Computed values

We ran r²SCAN on CaNi5Al7 in C2 and found that its cell length a is 9.924 Å, its lattice parameter b is 8.431 Å and its cell parameter along the c axis is 4.963 Å.
We ran r²SCAN on Co3Ta2 in Fdd2 and found that its cell length a is 8.323 Å, its lattice parameter b is 11.79 Å, its cell parameter along the c axis is 5.353 Å, its volumetric mass density is 13.62 g/cm3, its avg. NN distance rNN is 2.401 Å and its average bond length from Ta to its 8 closest atoms is 2.613 Å.
When substitutional In on the Tl site (site 1 of 2) in HgTl2GeBr6 in R3 (1 in 6) is calculated with GGA-PBEsol, the cell length a is 7.640 Å, the cell parameter along the c axis is 18.85 Å, the average bond length at the dopant site (6 nearest neighbors) is 3.291 Å and the ΔV/V (per-atom volumes) is -0.031 %.
When Ga4W in Im-3m is calculated with r²SCAN, the cell length a is 5.845 Å.
When substitutional Rh on the Cu site in 3R delafossite CuYO2 (25% Rh) is calculated with HSE, the cell length a is 3.544 Å, the cell parameter along the c axis is 17.19 Å, the average bond length at the dopant site (2 nearest neighbors) is 1.902 Å and the ΔV/V (per-atom volumes) is 1.636 %.
We ran r²SCAN on InAgGeO4 in I-4 and found that its cell length a is 5.440 Å, its cell parameter along the c axis is 7.775 Å, its volumetric mass density is 5.186 g/cm3, its avg. NN distance rNN is 1.889 Å and its separation of the closest pair of atoms is 1.758 Å.
We ran r²SCAN on substitutional Fe on the Pt site in Pt2B in P63/mmc (1 in 16) and found that its cell length a is 2.933 Å, its cell parameter along the c axis is 10.24 Å, its average bond length at the dopant site (3 nearest neighbors) is 2.262 Å and its ΔV/V (per-atom volumes) is -0.618 %.
When substitutional In on the Ga site (8-fold site) in Ga2LaSr in P-1 (1 in 16) is calculated with r²SCAN, the cell length a is 4.386 Å, the lattice parameter b is 6.366 Å, the cell parameter along the c axis is 9.129 Å, the average bond length at the dopant site (2 nearest neighbors) is 2.804 Å and the ΔV/V (per-atom volumes) is 1.099 %.
When SnNi2Hf2 in P42/mnm is calculated with r²SCAN, the cell length a is 7.016 Å, the cell parameter along the c axis is 6.748 Å, the volumetric mass density is 11.86 g/cm3, the avg. NN distance rNN is 2.610 Å and the separation of the closest pair of atoms is 2.512 Å. When it is measured, a = 7.031, c = 6.761 Å (X-ray diffraction).
When Zn2SnCs2Te4 in C2/m is calculated with HSE, the cell length a is 17.10 Å, the lattice parameter b is 4.547 Å, the cell parameter along the c axis is 8.975 Å, the volumetric mass density is 5.165 g/cm3, the avg. NN distance rNN is 2.980 Å and the angle β between the conventional lattice vectors a and c is 109.0 deg.
When substitutional S on the Te site in Pb4Se3Te in Cmmm (1 in 4) is calculated with r²SCAN, the cell length a is 8.811 Å, the lattice parameter b is 12.47 Å, the cell parameter along the c axis is 4.407 Å, the average bond length at the dopant site (6 nearest neighbors) is 3.040 Å and the ΔV/V (per-atom volumes) is -1.682 %.
When ZrY2C3 in C2/m is calculated with r²SCAN, the cell length a is 6.034 Å, the lattice parameter b is 3.490 Å, the cell parameter along the c axis is 8.658 Å, the volumetric mass density is 5.557 g/cm3, the avg. NN distance rNN is 2.440 Å and the average bond length from Zr to its 6 closest atoms is 2.378 Å.